Computed values

crystal, space group, case, experiment, method, remark, result
ScAlN₂, P4/mmm, -, -, DFT-LDA, -, GH 189.4 GPa; Young's modulus (Voigt–Reuss–Hill average) 450.7 GPa; c11 516.8 GPa; c12 75.87 GPa; c13 139.3 GPa
Sn₆C₅Ge, P3m1, -, -, WC, doubtful, "near-Fermi-level density of states (DOS, window half-width ≈ 0.4 eV) 0.181 states/eV per atom"
β-NbNO, -, under uniaxial strain of -3% in the [001] direction, -, PET-MAD-S 1.6 (machine-learned potential), -, strain energy Es 12.20 meV/atom; applied uniaxial stress (σ > 0 for tension) -11.90 GPa
Mn5Se8, C2/m, -, -, DFT (PBEsol), -, net magnetic moment μ 0.2 μB/atom
copper(I) gallium oxide (CuGaO₂), Cmc2₁, "(001) biaxial strain, ε = +1.5%", unstrained CuGaO2 (R-3m): density = 6.034 g/cm³ (X-ray), rev-vdW-DF2, -, unit-cell parameter a 3.249 Å; b-axis length 5.946 Å; cell length c 9.805 Å; density 5.795 g/cm³; mean nearest-neighbour distance 1.894 Å; shortest Ga–neighbor distance in the first coordination shell 1.841 Å
Fe2CoPt2, I4mm, -, -, DFT-LDA, -, "near-Fermi-level density of states (DOS, window half-width ≈ 0.2 eV) 0.963 states/eV per atom; spin polarization around the Fermi energy -9.79 %; highest spin magnetic moment among all atomic sites 2.607 μ_B"
GeSi₂, I-4m2, "+2% strain along the [001] axis, no transverse cell relaxation", -, Tersoff (force field), -, lowest optical phonon frequency at Γ (imaginary shown as negative) 150.2 cm⁻¹
CoNiO₂, R-3m, "(0001) biaxial strain, ε = -3.6%", -, DFT (PBE), -, unit-cell parameter a 2.807 Å; cell length c 15.74 Å; density 6.936 g/cm³; mean nearest-neighbour distance 2.077 Å; shortest Co–neighbor distance in the first coordination shell 2.101 Å; d_max from Co to its first coordination shell 2.101 Å
Sr₃ZrHf₂O₉, P4/mmm, "(110) biaxial strain, ε = -1.5%", -, r2SCAN meta-GGA, -, volume 14 Å3/atom
In₂PSb, P-4m2, -, -, r2SCAN meta-GGA, -, c44 34.24 GPa; νH 0.284; estimated Vickers hardness (empirical correlation) 4.069 GPa; vL (polycrystal) 4.127 km/s; S-wave velocity of the polycrystalline material 2.265 km/s; Debye temperature derived from elastic moduli 241.3 K
CaY₂SnS₆, P-6m2, -, -, PET-OMat-S (machine-learned potential), -, volume 26 Å3/atom
In4C2TeSe, R3m, -, -, PET-OMAD-S (machine-learned potential), -, formation energy from the elements 0.4 eV atom⁻¹
orthorhombic BaBr2, Pnma, at 4 GPa, -, DFT (PBEsol), -, total (electronic + ionic) dielectric constant 8
WSTe, -, "2D form, in-plane strain: +1%, biaxial", -, Stillinger-Weber (force field), -, "strain energy Es 2.293 meV/atom; average in-plane stress σ2D (+ tensile, − compressive) 1.111 N/m"
ferroelectric sodium nitrite, -, -, "optical gap = 3.22 eV (77 K, optical absorption onset)", HSE06@PBE, -, calculated minimum direct energy gap 4.582 eV
IrCoNi₂Si₄, Pm, "(001) biaxial strain, ε = -1.2%", -, DFT (PBEsol), -, volume 12 Å3/atom